Computed values

Experiment gives HInO2 (Pmn21) an optical gap of 3.7 eV (at an unstated temperature, by diffuse reflectance, on a powder). We ran TPSS on HInO2 in Pmn2_1 and found that its computed direct gap Eg,dir is 2.169 eV.
We ran DFT (LDA) on a 2D sheet of tantalum tin sulfide (TaSnS4) (+1.2% in-plane biaxial strain) and found that its density of states N(E) averaged over approximately EF ± 0.2 eV is 0.421 states/eV per atom and its mean in-plane 2D stress (positive = tensile) is 0.969 N/m.
In the lab, unstrained CdS (hexagonal, P63mc) shows a shear modulus of 15 GPa (293 K, polycrystal average from single-crystal data), a Young's modulus of 42 GPa (polycrystal, 293 K) and a Poisson's ratio of 0.38 (293 K, polycrystal average from single-crystal data). We ran DFT-PBEsol on cadmium monosulfide in Fm-3m (constrained to the MnS lattice) and found that its shear modulus (VRH average) is 63.64 GPa, its E_VRH is 175.9 GPa, its elastic stiffness coefficient c11 is 471.3 GPa, its elastic stiffness coefficient c12 is 138.0 GPa, its elastic stiffness coefficient c44 is 28.95 GPa and its isotropic Poisson ratio (VRH) is 0.382.
When zirconium tin oxide (ZrSnO4) in C2 (constrained to the GeSnO4 lattice) is calculated with DFT-HSE06, the computed E_gap is 4.31 eV.
In the lab, NbRh (Pmma) shows a volume of 15.25 Å³/atom (diffraction). We ran DFT-r2SCAN on intermetallic NbRh in Pmma and found that its mean atomic volume is 15.7 Å³/atom.
We ran DFT-r2SCAN on yttrium gallium aluminum nitride (YGa2AlN4) in I-4m2 and found that its crystal density is 5.985 g/cc, its average nearest-neighbor distance ⟨dNN⟩ is 2.031 Å, its cell length a is 4.543 Å, its c-axis lattice parameter is 8.370 Å and its mean distance between the gallium site and the 6 closest atoms is 2.201 Å.
When Sn2Si6C7Ge in P3m1 (+2.4% biaxial strain in the (0001) plane, other dimensions held) is calculated with DFT-PBE (remark: doubtful), the strain-induced change in total energy is 15.54 meV/atom.
When magnesium zinc oxide (MgZnO2) in R-3m ((0001)-plane biaxial strain: -1.6%) is calculated with revPBE, the strain-induced change in total energy is 5.509 meV/atom and the average in-plane stress (σxx + σyy)/2 (tensile > 0) is -5.542 GPa.
Experimentally, Ga2AlN3 (alloy, P63mc) has a band gap of 4.09 eV (film, photoluminescence peak). When Ga2AlN3 in Cmc21 (-2.4% biaxial strain in the (001) plane, other dimensions held) is calculated with DFT-PBEsol, the computed E_gap is 2.83 eV.
When MoSTe in P3m1 (-1% biaxial strain in the (0001) plane) is calculated with DFT (LDA), the density of states N(E) averaged over approximately EF ± 0.4 eV is 0.126 states/eV per atom.
When cadmium zinc selenide (Cd3ZnSe4) in Cm is calculated with PW91, the computed direct gap Eg,dir is 0.582 eV.
We ran SevenNet-0 (machine-learned potential) on yttrium lutetium scandium oxide (YLuSc2O6) in P-6m2 and found that its lowest zone-centre optic mode frequency (negative when imaginary) is 45.73 1/cm.
We ran CHGNet 0.3.0+D3(BJ) (machine-learned potential) on strontium hafnium titanium oxide (Sr2HfTiO6) in P4/mmm (uniaxial [100] strain of +3%) and found that its mean atomic volume is 13.2 Å³/atom.
We ran DFT-r2SCAN on intermetallic PdAuPb4 in I422 (+2.4% (001) biaxial strain, out-of-plane dimension fixed) and found that its density of states N(E) averaged over approximately EF ± 0.2 eV is 0.451 states/eV per atom and its average in-plane stress (σxx + σyy)/2 (tensile > 0) is 2.988 GPa.
When rubidium tungsten chloride (Rb2WCl6) in Fm-3m (constrained to the Rb2WBr6 lattice) is calculated with rev-vdW-DF2, the computed E_gap is 0.00 eV.
We ran DFT-PBE on Zr3Si3N8 in R3 (constrained to the Zr3Ge3N8 lattice) and found that its average nearest-neighbor distance ⟨dNN⟩ is 1.866 Å and its mean distance between the silicon site and the 4 closest atoms is 1.856 Å.
When BaSr2O3 in P-3m1 (-1% uniaxial strain along [0001]) is calculated with SevenNet-l3i5 (machine-learned potential), the strain-induced change in total energy is 0.698 meV/atom and the uniaxial stress (+ tensile, − compressive) is -1.160 GPa.
We ran DFT-PBE on MnAuP in P-62m (on the lattice of MnNiP) and found that its density of states N(E) averaged over approximately EF ± 0.2 eV is 0.493 states/eV per atom, its spin polarisation in the vicinity of the Fermi level is -60.30 % and its maximum site-projected spin moment is 1.366 Bohr magnetons.
When HfGeTi2O8 in P2 (constrained to the HfZrTi2O8 lattice) is calculated with DFT-PBE, the computed direct gap Eg,dir is 2.600 eV.
Measurements on YSb (Fm-3m) at ambient pressure find a volume of 29.28 Å³/atom (diffraction). When B1 yttrium monoantimonide (under 1.5 GPa) is calculated with PW91, the mean atomic volume is 29.2 Å³/atom.
When indium tungsten oxide (In6WO12) in R-3 ((0001)-plane biaxial strain: +3%) is calculated with DFT-PBEsol (remark: doubtful), the strain-induced change in total energy is 15.65 meV/atom.
When cadmium zinc oxide (CdZnO2) in Pmc2_1 ((010)-plane biaxial strain: +0.75%) is calculated with B3LYP, the computed direct gap Eg,dir is 1.953 eV.
As measured, Zn2SnO4 (spinel, Fd-3m) has a density of 6.393 g/cm³ (X-ray density). When dizinc stannate in I-42d is calculated with DFT-PBEsol, the crystal density is 5.963 g/cc, the average nearest-neighbor distance ⟨dNN⟩ is 1.963 Å, the cell length a is 7.284 Å, the c-axis lattice parameter is 6.580 Å and the mean distance between the tin site and the 4 closest atoms is 1.988 Å.
We ran revPBE on In3PAsSb in Imm2 (remark: doubtful: it includes the strain energy of another functional's geometry) and found that its ΔEf is -0.16 eV atom⁻¹.
When copper cadmium tin oxide (Cu2CdSnO4) in P4mm is calculated with vdW-DF-C09, the ΔEf is -0.85 eV atom⁻¹.
Experimentally, PbSnO3 (Fd-3m) has a band gap of 2.8 eV (powder, UV-vis diffuse reflectance). We ran DFT-r2SCAN on cubic perovskite lead metastannate and found that its computed direct gap Eg,dir is 3.330 eV.
We ran PET-OMat-S (machine-learned potential) on tantalum niobium molybdenum carbide (Ta2NbMo2C5) in I4/mmm ((001)-plane biaxial strain: -1%) and found that its strain-induced change in total energy is 4.970 meV/atom and its average in-plane stress (σxx + σyy)/2 (tensile > 0) is -7.509 GPa.
We ran PBE0@PBE on HfSnSi2O8 in P2 ((010)-plane biaxial strain: +1%) and found that its computed E_gap is 5.76 eV.
When NbMoCSi in R3m is calculated with PET-MAD-S 1.6 (machine-learned potential), the mean atomic volume is 13.5 Å³/atom.
When intermetallic CuTi in Cmcm is calculated with DFT-PBEsol, the density of states N(E) averaged over approximately EF ± 0.2 eV is 1.080 states/eV per atom.
When WSiC2 in P3m1 (P3m1 chemical order, 12% hetero-pairs) is calculated with rev-vdW-DF2, the density of states N(E) averaged over approximately EF ± 0.4 eV is 0.339 states/eV per atom.
When B2 MnAu in Pm-3m (-1.5% biaxial strain in the (111) plane) is calculated with DFT-r2SCAN, the magnetic moment per atom is 0.00 μB per atom.